DFT results

[GGA-PBEsol] W-Pt compound W2Pt3 (space group No. 139): softest optical mode frequency at q = 0 (negative if unstable) = 64.06 cm-1
[r²SCAN] tantalum platinum silicide TaPtSi (space group No. 186): heat of formation = -0.55 eV/atom
[GGA-PBEsol] barium bismuth oxide (BaBiO3) (space group No. 146) (remark: without LO-TO splitting): highest-frequency Γ mode without LO–TO splitting = 536 cm-1 [observed: BaBiO3 (monoclinic distorted perovskite, C2/m): highest zone-centre phonon 570 cm⁻¹ (Raman scattering)]
[r²SCAN] MgHg2SSe2 (space group No. 156): softest optical mode frequency at q = 0 (negative if unstable) = 16.90 cm-1
[PET-OMat-S (machine-learned potential)] cadmium zinc sulfide CdZn2S3 (space group No. 157): heat of formation = -0.74 eV/atom
[LDA] MgTi2B6 (space group P6/mmm): heat of formation = -0.76 eV/atom
[r²SCAN] Ba-Cu-Zn compound BaCuZn3 (space group No. 107): mean atomic volume = 21.0 A^3/atom
[r²SCAN] sodium gallium bromide NaGaBr3 (space group No. 12): calculated bandgap = 3.67 eV
[GGA-PBEsol] zinc silver germanide Zn4Ag4Ge (space group No. 139) (remark: without LO-TO splitting): highest-frequency Γ mode without LO–TO splitting = 169 cm-1
[GGA-PBEsol] Mo-Ni compound MoNi2 (space group No. 227) (remark: without LO-TO splitting): highest-frequency Γ mode without LO–TO splitting = 438 cm-1
[r²SCAN] In2NP (space group P3m1), -0.75% biaxial strain in the (0001) plane: (0001) out-of-plane strain = 0.507 %
[MACE-MPA-0 (machine-learned potential)] NbPtPd4 (space group P2/m): mean atomic volume = 15.7 A^3/atom
[r²SCAN] ordered Sn0.125Ge0.125Si0.75 (space group No. 8): mean atomic volume = 22.0 A^3/atom
[GGA-PBEsol] scandium tungsten nitride ScWN3 (space group No. 11) (remark: without LO-TO splitting): highest-frequency Γ mode without LO–TO splitting = 948 cm-1
[PBE0] Li4SO3H4 (space group No. 6) (remark: doubtful: the cell and its end members may not have kept one structure): mixing energy relative to LiOH and LiSH in the Ama2 structure = 37.60 meV per atom
[r²SCAN+SOC] ordered Ga0.8Al0.2P0.6Sb0.4 (space group No. 160): calculated bandgap = 0.00 eV